First-principles data

Y2GeSiO7 (Cm), neutral Ge-on-Si antisite, 55-atom cell | PBE0 | calculated largest spacing between adjacent energy levels near the Fermi level 6.952 eV | calculated electronic gap between occupied and empty levels 6.952 eV
Hf2 S4 Te2 Zr1, 2D sheet | DFT-r2SCAN | calculated largest spacing between adjacent energy levels near the Fermi level 0.870 eV | calculated electronic gap between occupied and empty levels 0.870 eV
nickel phosphorus trisulfide (C2/m), neutral S-site vacancy (site 2 of 2), cell size N_atoms = 30 | r2SCAN+rVV10 (remark: doubtful) | calculated largest spacing between adjacent energy levels near the Fermi level 0.694 eV; vs experimental value: undoped NiPS3 (C2/m): band gap = 1.6 eV
calcite-type gallium borate, neutral B antisite on the Ga site, cell size N_atoms = 40 | DFT-PBEsol | calculated largest spacing between adjacent energy levels near the Fermi level 3.297 eV | calculated electronic gap between occupied and empty levels 3.297 eV
Al1 Ga1 Na2 O4 (Pc), neutral Ga-site vacancy, cell size N_atoms = 32 | HSE06@PBE | calculated largest spacing between adjacent energy levels near the Fermi level 2.772 eV | calculated electronic gap between occupied and empty levels 0.989 eV | total spin magnetic moment of the cell 3 μ_B | largest on-site spin moment 0.395 μ_B
cubic barium zirconate (Pm-3m), neutral Li interstitial, cell size N_atoms = 40 | SCAN | calculated largest spacing between adjacent energy levels near the Fermi level 3.693 eV | calculated electronic gap between occupied and empty levels 0.000 eV; vs experimental value: undoped BaZrO3 (Pm-3m): band gap = 5.02 eV (powder, diffuse reflectance)
lanthanum yttrium oxide (P-3m1), Ba-on-La substitution, 1 in every 6 substituted | HSEsol | calculated largest spacing between adjacent energy levels near the Fermi level 4.688 eV | calculated electronic gap between occupied and empty levels 0.000 eV | total spin magnetic moment of the cell 1 μ_B | largest on-site spin moment 0.198 μ_B
S1 Se1 Sn1 (P3m1) | HSE06+D3(BJ) | calculated largest spacing between adjacent energy levels near the Fermi level 1.207 eV | calculated electronic gap between occupied and empty levels 1.207 eV; vs experimental value: S1 Se1 Sn1 (alloy, P-3m1): band gap = 1.59 eV (nanostructure, diffuse reflectance)